First-principles data

With r2SCAN+rVV10, we obtain for AgSc2O2(PO4) (No. 10) a volume per atom of 12.5 Å³/atom. Calculations on ZrNbMoMn3 (No. 186) with r2SCAN meta-GGA yield a volume per atom of 15.8 Å³/atom. With r2SCAN meta-GGA, we obtain for Mg4HfPd15 (No. 123) a volume per atom of 15.3 Å³/atom. With r2SCAN meta-GGA, we obtain for HfFe (No. 221) a volume per atom of 15.4 Å³/atom. Calculations on ZrP2S6 (No. 12) with r2SCAN+rVV10 yield a volume per atom of 24.6 Å³/atom. Calculations on Ge3MoN4 (No. 166) with r2SCAN meta-GGA yield a volume per atom of 12.3 Å³/atom. Calculations on Rb2Mg3GeP4 (No. 21) with r2SCAN+rVV10 yield a volume per atom of 25.2 Å³/atom. Calculations on ScNi3H (No. 221) with DFT (PBEsol) yield a volume per atom of 10.1 Å³/atom. Calculations on BaFeTe3 (No. 5) with r2SCAN meta-GGA yield a volume per atom of 33.5 Å³/atom. Calculations on Mn4Si3 (No. 148) with r2SCAN meta-GGA yield a volume per atom of 12.5 Å³/atom. Calculations on Li8Fe7CoAs8 (No. 115) with r2SCAN meta-GGA yield a volume per atom of 15.6 Å³/atom. Calculations on CuAl2-type FeGe2 with r2SCAN meta-GGA yield a volume per atom of 14.3 Å³/atom. With r2SCAN meta-GGA, we obtain for CuMnTeS (No. 156) a volume per atom of 23.1 Å³/atom. Calculations on Yb2MoN4 (Fddd) with r2SCAN meta-GGA yield a volume per atom of 14.2 Å³/atom. With r2SCAN meta-GGA, we obtain for Ba3InGaP4 (P212121) (no spin) a volume per atom of 28.7 Å³/atom. Calculations on CoThCl6 (No. 13) with r2SCAN+U+rVV10 yield a volume per atom of 24.6 Å³/atom. With r2SCAN meta-GGA, we obtain for Ta21Os8C18 (No. 2) (spin-paired calculation) a volume per atom of 12.2 Å³/atom. With r2SCAN+rVV10, we obtain for ordered Ta0.5Nb0.5Sb (No. 12) a volume per atom of 21.4 Å³/atom. With r2SCAN+rVV10, we obtain for LaAg3Sb2 (P4/nmm) a volume per atom of 23.3 Å³/atom. Measurements on Fe2MnSi (Fm-3m) find a volume of 10.92 Å³/atom (diffraction). Calculations on Heusler Fe2MnSi with r2SCAN meta-GGA yield a volume per atom of 10.8 Å³/atom. Calculations on Sc2WO5 (C2/m) with r2SCAN meta-GGA yield a volume per atom of 11.6 Å³/atom. With r2SCAN+U, we obtain for Ba2FeCrO5 (No. 164) a volume per atom of 16.0 Å³/atom. Calculations on CuCd4O5 (No. 2) with r2SCAN+U yield a volume per atom of 12.4 Å³/atom. Calculations on MnCoNiAl (Pmmm) with r2SCAN meta-GGA yield a volume per atom of 11.8 Å³/atom. With r2SCAN meta-GGA, we obtain for ordered Cs2Te0.25Se0.75 (No. 139) a volume per atom of 52.5 Å³/atom. Experiment gives SiO2 (Fd-3m) a volume of 15.04 Å³/atom (diffraction). Calculations on SiO2 (No. 227) with HSE06 hybrid DFT yield a volume per atom of 16.9 Å³/atom. With r2SCAN+rVV10, we obtain for CsCe(BO3)F2 (No. 2) a volume per atom of 17.9 Å³/atom. Calculations on AuAl2TiS5 (Pc) with r2SCAN+rVV10 yield a volume per atom of 19.3 Å³/atom. Calculations on SrCaCrTiO6 (No. 7) with r2SCAN+U yield a volume per atom of 11.2 Å³/atom. With r2SCAN meta-GGA, we obtain for CaCr6Sn (No. 11) a volume per atom of 17.5 Å³/atom. Calculations on Cu2HfRuS5 (I-4) with r2SCAN+rVV10 yield a volume per atom of 17.6 Å³/atom. With r2SCAN+rVV10, we obtain for ThCu5Sb3 (P21/m) a volume per atom of 19.5 Å³/atom.